First-principles data

Formula  Symmetry  Case  experimental value  Functional  Remark  Highest-frequency Γ mode without LO–TO splitting [cm⁻¹]
cubic ordered GaP₀.₂₅As₀.₇₅  P-43m  lattice parameters set to In₄PAs₃ values  -  PET-OMat-S (machine-learned potential)  without LO-TO splitting  233
rhombohedral ZnPtAs₂  R3m  -  -  MACE-MPA-0 (machine-learned potential)  without LO-TO splitting  222
gallium monotelluride (GaTe)  -  nanosheet, ε_biax = -1.2% in plane  -  PBEsol  without LO-TO splitting  287
cubic RhAl₃  Pm-3m  +2% strain applied along the [111] axis  -  PET-OMat-S (machine-learned potential)  without LO-TO splitting  362
rhombohedral Co₂Ag₃  R-3m  -  -  EAM (force field)  without LO-TO splitting  230
tetragonal YSc₂GaN₄  I4/mmm  lattice parameters set to YSc₂InN₄ values  -  PBEsol  without LO-TO splitting  494
cubic HfAuAl  F-43m  -  -  optB88-vdW  without LO-TO splitting  248
cubic LiCd  Fd-3m  lattice parameters set to LiAl values  -  PBE  without LO-TO splitting  388
rhombohedral diantimony tritelluride (Sb₂Te₃)  R-3m  (0001) plane strained biaxially by -1%  unstrained Sb2Te3 (rhombohedral, R-3m): highest zone-centre phonon 165 cm⁻¹ (Raman spectroscopy)  PET-MAD-S 1.6+D3(BJ) (machine-learned potential)  without LO-TO splitting  183
tetragonal lead hafnium oxide (PbHfO₃)  P4mm  -  -  rev-vdW-DF2  without LO-TO splitting  561
wurtzite SiGe  P63mc  -1.5% uniaxial strain along [1-100]  Si0.5Ge0.5 (diamond-type random alloy, Fd-3m): highest zone-centre phonon 490 cm⁻¹ (film, 300 K, Raman scattering)  LDA  without LO-TO splitting  419
c-boron nitride  -  +2.4% strain applied along the [110] axis  unstrained BN (zinc blende (cubic), F-43m): highest zone-centre phonon 1056 cm⁻¹ (Raman scattering)  PBE  without LO-TO splitting  1033